First-principles data

## CdZnTe2 (Amm2)
DFT-PBEsol results
volume: 27 Å³ per atom

## NiRhF6 (P312)
DFT (r2SCAN) results
volume: 11 Å³ per atom

## Hf2Mn3Co (R-3m)
DFT-PBEsol results
volume: 13 Å³ per atom

## AlBiS (Pnma)
DFT-PBEsol results
volume: 26 Å³ per atom

## BaSrSbBr (R3m)
rev-vdW-DF2 results
volume: 40 Å³ per atom

## Hf3V4N7 (C2/m)
HISS results
volume: 10 Å³ per atom

## oP10-iron tetraboride, +1.5% biaxial strain in the (001) plane
DFT-PBEsol results
volume: 7 Å³ per atom
measured: unstrained FeB4 (Pnnm): volume 7.28 Å³/atom (diffraction)

## Cs2GeTe2 (Ibam)
PET-OMAD-S+D3(BJ) (machine-learned potential) results
volume: 42 Å³ per atom

## Si3TeO8 (C2)
MACE-MPA-0 (machine-learned potential) results
volume: 15 Å³ per atom

## ordered Hg0.2Zn0.8S0.6Se0.4 (Imm2)
Stillinger-Weber (force field) results
volume: 22 Å³ per atom

## ordered BaCaZnAs0.5P0.5Bi (Cm), at 1.5 GPa
DFT (r2SCAN) results
volume: 29 Å³ per atom

## pentavanadium octasulfide (C2/m), +0.5% biaxial strain in the (100) plane
MACE-MPA-0 (machine-learned potential) results
volume: 16 Å³ per atom

## Fe2Co2Al3Si (P4/mmm), +1% uniaxial strain along [001]
DFT-PBEsol results
volume: 11 Å³ per atom

## Pb4CdS3Se2 (R3m)
PET-MAD-S 1.6 (machine-learned potential) results
volume: 26 Å³ per atom

## ordered Ca0.5Sr0.5O2 (C2/m), at 12 GPa
DFT-PBEsol results
volume: 12 Å³ per atom

## MnAg2 (C2/m), +1.5% biaxial strain in the (010) plane
PET-OMat-S (machine-learned potential) results
volume: 17 Å³ per atom

## strontium chloride (R-3m)
r²SCAN+D3(BJ) results
volume: 30 Å³ per atom
measured: SrCl2 (Fm-3m): volume 28.30 Å³/atom (diffraction)

## Al8SiCN4S2 (Amm2), -3% uniaxial strain along [100]
DFT (r2SCAN) results
volume: 14 Å³ per atom

## Na2NiH4 (I4/mmm)
DFT (LDA) results
volume: 9 Å³ per atom

## ordered Zr0.6Ti0.4S1.4Se0.6 (P3m1)
rev-vdW-DF2 results
volume: 22 Å³ per atom

## body-centered cubic silver
DFT (LDA) results
volume: 16 Å³ per atom
measured: Ag (Fm-3m): volume 17.06 Å³/atom (diffraction)

## ordered Sn3.5Ge2.5Pb (Cm)
PET-MAD-S 1.6 (machine-learned potential) results
volume: 32 Å³ per atom

## MgMn2O3 (C2/m)
DFT (r2SCAN) results
volume: 10 Å³ per atom

## Pt3GeS4 (Pmm2)
DFT-PBEsol results
volume: 19 Å³ per atom

## CaCu4P2 (P42/mnm)
DFT (r2SCAN) results
volume: 14 Å³ per atom

## beta-germanium telluride, at 4 GPa
r²SCAN+SOC results
volume: 25 Å³ per atom
measured: GeTe (Fm-3m) at ambient pressure: volume 27.16 Å³/atom (diffraction)

## ordered ScRh2Sn0.5Ge0.5 (P4/nmm)
DFT (r2SCAN) results
volume: 16 Å³ per atom

## Ba2BiVN4 (P4mm)
DFT (r2SCAN) results
volume: 18 Å³ per atom

## TiAu4 (I4/m), -2% biaxial strain in the (001) plane
EAM (force field) results
volume: 17 Å³ per atom

## Na3OsS4 (I4/mmm)
DFT-PBEsol results
volume: 20 Å³ per atom

## C23H11F5O2S2 (P-1), at 1.5 GPa
r²SCAN+D3(BJ) results
remark: doubtful: the cell isn't fully relaxed
volume: 10 Å³ per atom
measured: C23H11F5O2S2 (P-1) at ambient pressure: volume 11.21 Å³/atom (293 K, diffraction)

## AsCl5 (P63/mmc)
MACE-MPA-0+D3(BJ) (machine-learned potential) results
volume: 27 Å³ per atom